DFT results

rhombohedral ordered CoSi<sub>0.25</sub>Ge<sub>0.75</sub> [R3], Fe at the Co position (FeCo) (next to 6 Co, 6 Ge and 1 Si), 25% iron-substituted, -1% equibiaxial strain in (0001) ∥ cubic {111}
functional: vdW-DF-C09
net spin moment of the cell: 1.04 μB
largest spin moment on one atom: 0.585 μB

rhombohedral ordered LiTa<sub>0.5</sub>Nb<sub>0.5</sub>O<sub>3</sub> [R3], Hg at the Li position (HgLi) (site 1 of 2), 1 of 8 replaced
functional: DFT-PBE
substitution energy: 6.0 eV

cubic NbC
functional: DFT-PBE
volume: 11 Å³ per atom
measured: volume 11.16 Å³/atom (diffraction)

HfZrN2 [P2/m]
functional: DFT-PBE
density of states within about 0.4 eV of the Fermi level: 0.301 states/eV per atom

orthorhombic Sc<sub>2</sub>GaN<sub>3</sub> [Cmc2<sub>1</sub>]
functional: DFT (LDA)
volume: 12 Å³ per atom

cubic CrFeCoZn [F-43m], (110)-oriented surface, 6.1 Å thick
functional: DFT-PBEsol
work function: 4.6 eV

Mg4GeSiO8 [P3m1], Li substituting for Mg (site 2 of 2), 1 in 8
functional: DFT-PBE
remark: doubtful
net spin moment of the cell: 1 μB

δ-AuSn, Bi at the Sn position (BiSn), 1 of 16 replaced
functional: DFT-PBE
remark: doubtful
density of states within about 0.4 eV of the Fermi level: 0.340 states/eV per atom

γ-brass Ag<sub>5</sub>Zn<sub>8</sub>, Mg at the Zn position (MgZn) (12-fold site), 1 of 16 replaced
functional: DFT-PBEsol
remark: doubtful: the k-mesh, or the interpolation on it, may be too coarse
density of states within about 0.4 eV of the Fermi level: 0.197 states/eV per atom

BeNi<sub>3</sub>Al<sub>2</sub>, (010) surface slab, ≈12-Å-thick layer, film plane {110} in the underlying cubic frame, outermost Al exchanged for Si
functional: DFT-PBEsol
density of states within about 0.2 eV of the Fermi level: 0.480 states/eV per atom

rhombohedral SnSb<sub>2</sub>S<sub>2</sub>Te<sub>2</sub> [R-3m], Ag at the Sn position (AgSn), with 25% silver
functional: LAK
density of states within about 0.4 eV of the Fermi level: 0.296 states/eV per atom

Pd2HgTe3 [P-3m1]
functional: optB88-vdW
formation energy: -0.3 eV per atom

zinc-blende CdS [F-43m], (110)-oriented surface, 4.2 Å thick
functional: DFT-PBE
calculated band gap: 2.1 eV
measured: bulk CdS (sphalerite, F-43m): band gap 2.42 eV (298 K)

monoclinic ordered SnS<sub>0.25</sub>Se<sub>1.75</sub> [Pm], P at the Se position (PSe) (site 4 of 7), 1 of 14 replaced
functional: r2SCAN+D3(BJ)
substitution energy: 2.1 eV

monoclinic ordered BiSbSe<sub>1.5</sub>TeS<sub>0.5</sub> [Pm]
functional: revPBE+D3(BJ)
calculated band gap: 0.3 eV

tetragonal HfTi<sub>2</sub>N<sub>3</sub> [I4/mmm], Zr at the Hf position (ZrHf), 1 of 5 replaced
functional: DFT-PBEsol
lattice constant a: 3.064 Å
lattice constant c: 12.98 Å
mean distance from the doped site to its 6 nearest neighbours: 2.194 Å
change in volume per atom: 0.334 %

monoclinic ordered In<sub>0.5</sub>Ga<sub>0.25</sub>Al<sub>0.25</sub>Sb [Cm], (010)-oriented surface, 6.8 Å thick
functional: DFT-PBE
electron affinity: 4.5 eV

rhombohedral ordered Ga<sub>0.5</sub>Al<sub>0.5</sub>As<sub>0.75</sub>Sb<sub>0.25</sub> [R3m], (11-20)-oriented surface, 10.4 Å thick
functional: hybrid DFT (HSE06)
calculated band gap: 1.3 eV

orthorhombic HfNi<sub>4</sub>AsP [Cmmm]
functional: PET-OMat-S (machine-learned potential)
shear modulus (Hill average): 70.29 GPa
Young's modulus (Hill average): 187.0 GPa
highest zone-centre vibration of the computed cell: 392.9 cm⁻¹
energy of mixing from HfNi4As2 and HfNi4P2 in the P42/mnm structure: 5.555 meV/atom
Poisson's ratio (Hill average): 0.330
longitudinal speed of sound in a polycrystal: 5.352 km/s

KH [Fm-3m], (001) surface, 5.6 Å film
functional: r2SCAN+D3(BJ)
ionization energy: 4.0 eV

orthorhombic CoAuSi<sub>2</sub> [Pmc2<sub>1</sub>], (010)-oriented surface, 18.1 Å thick
functional: DFT-PBE
work function: 4.4 eV

bixbyite Gd<sub>2</sub>O<sub>3</sub>
functional: r2SCAN+D4
largest spin moment on one atom: 6.854 μB

monoclinic KSbS<sub>2</sub> [C2/c], neutral Sb vacancy (VSb), 32-atom supercell, referenced to the pure elements
functional: DFT-PBE
formation energy: 2.4 eV

orthorhombic CdFe<sub>3</sub>O<sub>4</sub> [Fmmm]
functional: DFT-PBE
remark: not the ground state
volume: 12 Å³ per atom

GaAlNAs [P3m1], (11-20) surface, 5.4 Å film
functional: DFT (r2SCAN)
electron affinity: 4.6 eV

wurtzite AlN, neutral Al vacancy (VAl), 36 atoms per supercell
functional: DFT (LDA)
net spin moment of the cell: 3 μB
largest spin moment on one atom: 0.663 μB

rhombohedral ordered Ga<sub>0.5</sub>Al<sub>0.5</sub>Sb [R3m], neutral antisite Al on the Ga sublattice (AlGa), 28-atom supercell, referenced to the pure elements
functional: PET-OMAD-S+D3(BJ) (machine-learned potential)
formation energy: 0.1 eV

ZnTe [I-4m2], neutral Te vacancy, under +1.5% of biaxial strain in the (001) plane, 32-atom cell, Zn-rich
functional: MACE-MPA-0 (machine-learned potential)
formation energy: 2.1 eV

CaF2-type PtAl<sub>2</sub>, (110)-oriented surface, 10.4 Å thick
functional: MACE-MPA-0 (machine-learned potential)
surface energy: 1.1 J/m²

cubic Ag<sub>2</sub>O [Pn-3m], F at the O position (FO), with 12.5% fluorine
functional: DFT-PBE
calculated gap between filled and empty levels: 0.000 eV

tetragonal LaRhGe<sub>3</sub> [I4mm], (100)-oriented surface, 6.6 Å thick
functional: MS2
density of states within about 0.2 eV of the Fermi level: 0.357 states/eV per atom

monoclinic Ba<sub>4</sub>SnPbO<sub>8</sub> [P2/m]
functional: MACE-MPA-0 (machine-learned potential)
formation energy: -2.2 eV per atom